Simulation summary

| Formula | Space group | Case | Functional | Atomic volume [A^3/atom] | observed |
|---|---|---|---|---|---|
| GaIn2Sb3 | Imm2 | - | SevenNet-0 (machine-learned potential) | 34.3 | - |
| Ni5Er4Ge6 | Cmc21 | - | PBE | 17.8 | - |
| rock salt lead sulphide | - | initialized in the R3m phase | PBE | 26.9 | volume = 26.15 Å³/atom (diffraction) |
| ordered Mg0.25Zn0.75S | P3m1 | - | PBE | 20.9 | - |
| ScAlAs2 | P4/mmm | - | r2SCAN+rVV10 | 19.6 | - |
| RuCo2O4 | Imma | - | PET-OMat-S (machine-learned potential) | 10.4 | - |
| ZrLaNO2 | Pmma | - | r2SCAN | 14.4 | - |
| GaIn2P3 | I-4m2 | - | PET-OMAD-S (machine-learned potential) | 23.6 | - |
| rock salt carborundum | - | biaxially strained by +2% in the (001) plane | PBE | 8.5 | unstrained SiC (24-layer polytype, R3m): volume = 10.37 Å³/atom (diffraction) |
| GeInSbS4 | I-4m2 | - | PET-MAD-S 1.6 (machine-learned potential) | 22.4 | - |
| Co2MoTiSi2 | Pmc21 | - | PBEsol | 12.4 | - |
| C11b NbSi2 | I4/mmm | - | PBE | 14.9 | NbSi2 (P6222): volume = 14.60 Å³/atom (diffraction) |
| ordered In0.75Al0.25N | C2/m | +1% strain applied along the [010] axis | PBE | 12.0 | - |
| Zr3NbSi2Ge2 | Pm | - | PBE | 17.7 | - |
| Cu3Co3Fe2 | P-4m2 | - | PBE | 11.5 | - |
| rock salt zinc telluride | - | - | LDA | 22.3 | ZnTe (F-43m): volume = 28.22 Å³/atom (diffraction) |
| VGaCs4P4 | I222 | - | PBE | 34.8 | - |
| 1T-HfS2 | P-3m1 | - | PBE+D3(BJ) | 21.5 | - |
| ZnMg5S6 | C2/m | +2% strain applied along the [100] axis | r2SCAN | 17.5 | - |
| Sn4Pt | Ccce | biaxially strained by +0.5% in the (001) plane | r2SCAN | 24.1 | unstrained Sn4Pt (Ccce): volume = 23.39 Å³/atom (diffraction) |
| Zn2MgO3 | Cmc21 | - | PBEsol | 11.9 | - |
| SnAuAg | I4mm | - | MACE-MPA-0 (machine-learned potential) | 20.6 | - |
| ordered Sn0.5Ge0.5N | Ima2 | biaxially strained by -0.5% in the (001) plane | PET-OMAD-S+D3(BJ) (machine-learned potential) | 13.4 | - |
| HgAuNi6 | P-6m2 | biaxially strained by +0.75% in the (11-20) plane | PBEsol | 12.4 | - |